Calculated properties

Q: What does DFT-PBE give for WMoS₄ (P2₁/m) (remark: doubtful: the average over energy may be far from the value at the Fermi level itself, and can even change the other way)?
A: The near-Fermi-level density of states (DOS, window half-width ≈ 0.4 eV) is 0.308 states/eV per atom.

Task: estimate the MS2 result for a two-dimensional crystal of chromium thiobromide (+2.4% uniaxial strain in its plane, at right angles to a shortest lattice vector, other dimensions held).
Answer: ionisation energy 6.60 eV

Q: What does DFT-PBE give for MnAs₂O₆ (P3̄1m)?
A: The lattice constant a is 4.885 Å, the unit cell dimension c is 4.737 Å, the D_calc is 5.102 g/cm3 and the ⟨dNN⟩ is 1.908 Å.
In the lab, it shows a = 4.796, c = 4.692 Å (neutron powder diffraction).

Task: estimate the PET-OMat-S (machine-learned potential) result for Fe₄PbSi₃ (R3).
Answer: V/N 13.1 Å^3/atom

Task: estimate the DFT-PBEsol result for WPtNi (Imm2).
Answer: V/N 13.6 Å^3/atom

Q: What does DFT-PBE give for K6TaNbSe16 (C2)?
A: The V/N is 31.7 Å^3/atom.

Task: estimate the PET-OMat-S (machine-learned potential) result for EuPd2Ge2 (P4/nmm) (+1.5% biaxial strain in the (110) plane).
Answer: V/N 19.8 Å^3/atom

Q: What does DFT-r2SCAN give for ZrSn₂PtSe₈ (C2/m) (+1.5% shear strain between [001] and [010])?
A: The strain-induced change in total energy is 0.295 meV/atom and the shear stress τ is 0.238 GPa.

Task: estimate the DFT-PBEsol result for CoCu5 (P4/mmm).
Answer: formation energy per atom 0.07 eV per atom

Q: What does PET-OMAD-S (machine-learned potential) give for Sn₂Si₄C₅Ge (Cm)?
A: The bulk modulus B is 151 GPa.

Q: What does DFT-PBEsol give for TiNiAl₂ (Pmc2₁)?
A: The near-Fermi-level density of states (DOS, window half-width ≈ 0.2 eV) is 0.770 states/eV per atom.

Task: estimate the PET-OMat-S (machine-learned potential) result for FeNi₃B₂ (Fmm2) (+2% uniaxial strain along [010]) (remark: not the ground state).
Answer: strain-induced change in total energy 3.099 meV/atom and axial stress under uniaxial loading (tensile positive) 5.438 GPa